First-principles data

monoclinic V2Mn2C3 (C2/m) | PET-OMat-S (machine-learned potential) | compression modulus: 194 GPa
rhombohedral Mg2ScTaO6 (R3) | r2SCAN+rVV10 (remark: doubtful: it includes the strain energy of another functional's geometry) | E_form: -3.4 eV atom⁻¹
monoclinic TiWNiAl5 (P2), +1.5% [010] uniaxial strain | PBEsol | atomic volume: 15 Å³/atom
In8AsP3Sb4 (C2) | PBEsol | atomic volume: 30 Å³/atom
trigonal lanthanum lutetium oxide (P3m1), -0.75% [11-20] uniaxial strain | HSE06@PBE | computed minimum direct band gap: 6.292 eV; vs experiment: LaLuO3 (Pnma): optical gap = 5.6 eV (at an unstated temperature, on a single crystal)
Mo3VS8 (Pmm2) | HSE06 | density of states N(E) averaged over approximately E_F ± 0.4 eV: 0.186 states/eV per atom
cubic BaCaTaNbO6 (F-43m), +1% [001] uniaxial strain | PBEsol | density of states N(E) averaged over approximately E_F ± 0.2 eV: 0.254 states/eV per atom | energy difference ΔE with respect to the unstrained lattice: 1.284 meV per atom | uniaxial normal stress (compression negative): 3.222 GPa
tetragonal MoCoSi (P4/nmm) | r2SCAN | E_form: -0.3 eV atom⁻¹
orthorhombic Cs2PbTe2 (Ibam) | r2SCAN | atomic volume: 52 Å³/atom
C16F8I2 (P21/c), at 4 GPa | HSE06+D3(BJ) | computed minimum direct band gap: 2.682 eV | direction-averaged hole mass m_h (harmonic mean): 1.935 m_e
trigonal Ag2TcF6 (P-3m1) | r2SCAN | atomic volume: 13 Å³/atom
W3CrO12 (Cm), at 10 GPa | PBEsol (remark: doubtful) | direction-averaged hole mass m_h (harmonic mean): 1.583 m_e
trigonal SnC8Si3 (P3m1) | LDA | density of states N(E) averaged over approximately E_F ± 0.4 eV: 0.100 states/eV per atom
triclinic In3Ga3NP4As (P1), +1.5% biaxial strain in (010), no Poisson relaxation | r2SCAN0 | computed band-gap energy: 1.7 eV
tetragonal Gd2CrO6 (I-42m) | HSE06 | computed band-gap energy: 3.5 eV
tetragonal AuZn2Ga (P4/mmm) | TASK | density of states N(E) averaged over approximately E_F ± 0.2 eV: 0.247 states/eV per atom | avg. Fermi velocity v_F: 10.96 10⁵ m/s
monoclinic Mn4OsGa (C2/m) | PET-OMat-S (machine-learned potential) | compression modulus: 154 GPa
AlB2-type molybdenum diboride | PBEsol+DMFT | maximum dynamically screened moment of a d shell in the paramagnetic state: 0.143 μB | max. instantaneous d moment: 1.745 μB | quasiparticle mass enhancement 1/Z: 1.137
tetragonal KGaSe2 (I-42d) | HSE06 | computed minimum direct band gap: 2.785 eV | direction-averaged hole mass m_h (harmonic mean): 0.629 m_e
monoclinic Ti2WMoC4 (C2/m) | PET-OMat-S (machine-learned potential) | atomic volume: 10 Å³/atom
hexagonal Ti3Cu4SiGe (P-62c) | PET-OMAD-S (machine-learned potential) | transverse sound velocity v_t of the polycrystalline aggregate: 3.244 km s⁻¹ | θ_D from the mean sound velocity: 452.0 K
Ta6S (P-1) | r2SCAN | θ_D from the mean sound velocity: 297.8 K
orthorhombic SrLaCuS3 (Cmcm), -1.6% [010] uniaxial strain | r2SCAN | energy difference ΔE with respect to the unstrained lattice: 1.067 meV per atom | uniaxial normal stress (compression negative): -0.820 GPa
C6H2Br2N2O (P212121), at 4 GPa | r2SCAN+D3(BJ) | direction-averaged hole mass m_h (harmonic mean): 4.704 m_e